Calculated properties

[HISS] HfZr4Ti2N7 (space group R3m), carbon-for-nitrogen substitution (site 2 of 7), 4.76% C: density of states N(E) averaged over approximately EF ± 0.4 eV = 0.288 states/eV per atom
[DFT-HSE06] AcOH(10-10) surface (space group R-3m), 4.8 Å film (remark: doubtful: it includes the strain energy of another functional's geometry): surface energy per unit area = 1.08 J m⁻²
[DFT-PBEsol] fergusonite YNbO4, cobalt-for-niobium substitution, 1 in 4: theoretical largest spacing between adjacent energy levels near the Fermi level = 1.492 eV, theoretical HOMO-LUMO gap = 0.390 eV [expt.: undoped YNbO4 (monoclinic fergusonite, C2/c): band gap 4.55 eV (powder, UV-vis diffuse reflectance)]
[DFT-PBEsol] Mn4CuAl5(110) surface (space group P4/mmm), 7.8 Å film: electron work function = 4.62 eV
[HSEsol] Rh2ZnGe(110) surface (space group P4/mmm), 6.4 Å film: density of states N(E) averaged over approximately EF ± 0.2 eV = 0.348 states/eV per atom
[DFT-HSE06] La4YSn3(100) surface (space group I4/mcm), 12.4 Å film: electron work function = 3.14 eV
[DFT-PBEsol] orthorhombic KCNS(010) surface, 6.6 Å film: surface energy per unit area = 0.16 J m⁻²
[DFT-PBEsol] HfSi2C3 (space group Imm2): Voigt–Reuss–Hill shear modulus = 66.72 GPa, VRH-averaged elastic modulus E = 179.3 GPa, Poisson's ratio νH in the Hill approximation = 0.344, polycrystalline P-wave velocity = 6.701 km/s, transverse sound velocity vt of the polycrystalline aggregate = 3.272 km/s, elastic Debye temperature θD = 477.7 K